DFT results

Calculations on BiCu₃La₃Sb₃ (space group R3c) (temperature: 900, bands: hse06, carriers: holes, doping: 19) with phonons at Γ and the response to a field (r2SCAN) yield a static permittivity, as AMSET was given it of 28.5 and a polar phonon's effective energy of 16 meV.
Calculations on the (001) surface of MgFe2As2 (space group P-4m2) with r²SCAN (remark: may be polar) yield a surface energy of 1.11 J/m².
Calculations on SbAsO₄ (space group P2₁/m) with G0W0 from r2SCAN yield a calculated excess of the least direct gap over the band gap by G0W0, before the exciton of 0.22 eV.
With HSE06 with spin-orbit coupling, we obtain for AlZnAsTe (space group Pmn2₁) a band gap with spin-orbit coupling in HSE06 of 2.03 eV, a split-off energy of the valence edge in HSE06 of 0.665 eV, a spin splitting at the valence edge in HSE06 of 0.000 meV, a linear coefficient of the valence edge's spin splitting in HSE06 of 0.16 eV Å, a share of Rashba's pattern in the valence edge's spins in HSE06 of 51 % and a share of the valence edge's spins on one axis in HSE06 of 100 %.
With Boltzmann equation in r2SCAN+rVV10, we obtain for Ba2ThTe4 (space group Pbam) (temperature: 300) a mean lattice thermal conductivity at 300 K by the Boltzmann equation in r2SCAN of 1.73 W/(m K), a lattice thermal conductivity in its worst direction at 300 K by the Boltzmann equation in r2SCAN of 1.04 W/(m K), a ratio of the best direction's lattice thermal conductivity to the worst's at 300 K by the Boltzmann equation in r2SCAN of 2.31, a mean width of the phonons, as a share of their frequency, at 300 K by the Boltzmann equation in r2SCAN of 1.70 % and a share of the lattice thermal conductivity that is tunnelling between modes at 300 K by the Boltzmann equation in r2SCAN of 7.09 %.
With phonons at Γ and the response to a field (r2SCAN+rVV10), we obtain for Sn4Se3S (space group Pm) (temperature: 600, bands: hse06, carriers: holes, doping: 19) a static permittivity, as AMSET was given it of 30.1 and a polar phonon's effective energy of 23 meV.
With HSE06, we obtain for MoTl₃F₆ (space group R3̄) (wavelength: 193) a refractive index at 193 nm on HSE06's bands of 2.10 and a birefringence at 193 nm on HSE06's bands of 1.558.
Calculations on a Ga₄Au₃Cs(001) slab (space group P4/mmm) with r2SCAN+rVV10 yield a surface energy of 0.41 J/m².
With PBEsol, we obtain for Sc₃O₄ (space group Cmmm) a volume of 11.9 Å³ per atom.
With PBEsol, we obtain for Ta₇Ca₆N₁₄ (space group R3̄) a net magnetic moment of 0.00 μB per atom.
Calculations on InHo (space group Pm3̄m) with r²SCAN yield a mean ε2 of the transitions between bands from 800 to 2500 nm of 29.1, a mean absorption of a small sphere in water from 700 to 1350 nm of 3.5 μm² per μm³ and a mean absorption of a small sphere in water from 400 to 700 nm of 13.2 μm² per μm³.
Calculations on BeMg₇Si₁₆O₄₀ (space group P2) with r²SCAN yield a static dielectric constant of 4.2.
Calculations on Sn₃Ir₄YSb₉ (space group P1) with r²SCAN yield a volume of 24.2 Å³ per atom.
Calculations on Bi₂CaO₆ (space group P3̄1m) with r²SCAN yield a lattice thermal conductivity along a at 300 K by the Boltzmann equation in r2SCAN of 8.25 W/(m K), a lattice thermal conductivity along b at 300 K by the Boltzmann equation in r2SCAN of 8.25 W/(m K), a lattice thermal conductivity along c at 300 K by the Boltzmann equation in r2SCAN of 3.74 W/(m K), a free path beyond which half of the heat is carried at 300 K by the Boltzmann equation in r2SCAN of 35.4 nm, a mean lattice thermal conductivity with one isotope of each element at 300 K by the Boltzmann equation in r2SCAN of 6.77 W/(m K) and a share of the heat-carrying phonons' scattering that is by four-phonon collisions at 300 K by the Boltzmann equation in r2SCAN of 4.3 %.
With r2SCAN+U, we obtain for VPbO₃ (space group P2₁/m) a bulk modulus of 52 GPa.
With Meep, on r2SCAN with the gap of HSE06, we obtain for SiSe₂ (space group I4̄) (gap: HSE06, wavelength: 193, period: 100, width: 30, height: 150) a wire-grid extinction ratio at 193 nm of 44.8 dB and a wire-grid transmittance at 193 nm of 27 %.
Calculations on the (211) surface of Mg3Ag (space group Pm-3m) with PBEsol yield a surface energy of 0.82 J/m².
With PBEsol, we obtain for Al₅Y₃Si (space group P6̄2m) a bulk modulus of 74 GPa.
With HSE06, we obtain for Ca₇Ge₄Cl₂₈ (space group P1̄) a calculated band gap of 5.03 eV.
Calculations on rock-salt GeSe (space group Fm-3m) with HSEsol yield a density of 5.88 g/cm³ and an energy above competing phases of 62 meV/atom. In experiments on GeSe (Pnma), the density is 5.6 g/cm³.
Calculations on a BiMgSrH(102) slab (space group P4/nmm) with r²SCAN yield a surface energy of 0.44 J/m².
Calculations on the (0001) surface of BeMoN2 (space group P63mc) with r2SCAN+rVV10 (remark: may be polar) yield a surface energy of 2.98 J/m².
Calculations on zincblende Sn₀.₅Si₀.₅ with r2SCAN+rVV10 yield a net magnetic moment of 0.00 μB per atom.
Calculations on AlSi₂ON₃ (space group P6₃/m) with r²SCAN yield a calculated least direct gap of 3.86 eV. When it is measured, the band gap is 6.2 eV (beta-sialon, ceramic).
With r2SCAN+rVV10, we obtain for SnAg₂Cu₂ (space group R3̄m) a spin polarisation of the current, negative for the minority spin of 0.00 %, a root-mean-square Fermi velocity of 12.41 10⁵ m/s, a lowest plasma frequency of any direction of 6.45 eV, a resistivity times mean free path of 10.5 10⁻¹⁶ Ω m², a resistivity times mean free path, along the best axis of 9.1 10⁻¹⁶ Ω m² and a resistivity times mean free path, along the worst axis of 15.4 10⁻¹⁶ Ω m².
With r²SCAN, we obtain for NiGe₂ (space group Fm3̄m) a volume of 15.3 Å³ per atom.
Calculations on Ti2V7Ag3Cd4 (space group P4/mmm) (spin-orbit: if heavy) with r²SCAN yield a logarithmic mean energy of the phonons that couple in r2SCAN, with any correction for spin-orbit coupling of 14.8 meV, a London penetration depth without defects in r2SCAN, with any correction for spin-orbit coupling of 74 nm, a coherence length without defects in r2SCAN, with any correction for spin-orbit coupling of 6 nm, a spread of the superconducting gap over the Fermi surface in r2SCAN, with any correction for spin-orbit coupling of 60 % and a product of λ and the phonons' mean square energy in r2SCAN, with any correction for spin-orbit coupling of 637 meV².
With r2SCAN+rVV10, we obtain for Al₄Au₃HgMg₇LiO₁₆ (space group P2/m) (treated as non-magnetic) a formation energy of -2.54 eV per atom.
With r²SCAN, we obtain for ZnTaO3 (space group P-1) a shear modulus of 48 GPa and a Young's modulus of 132 GPa.
Calculations on GdBiCr2O6 (space group Pmn21) with r²SCAN yield a density of 8.26 g/cm³, an energy above competing phases of 15 meV/atom and a cohesive energy of 5.52 eV/atom.
With HSE06, we obtain for MnThSbN (space group P4/nmm) a calculated band gap of 1.08 eV.
With r²SCAN, we obtain for Cu3Zn (space group I4/mmm) a root-mean-square Fermi velocity of 12.07 10⁵ m/s, a plasma frequency along a of 9.28 eV, a plasma frequency along b of 9.28 eV and a plasma frequency along c of 9.64 eV.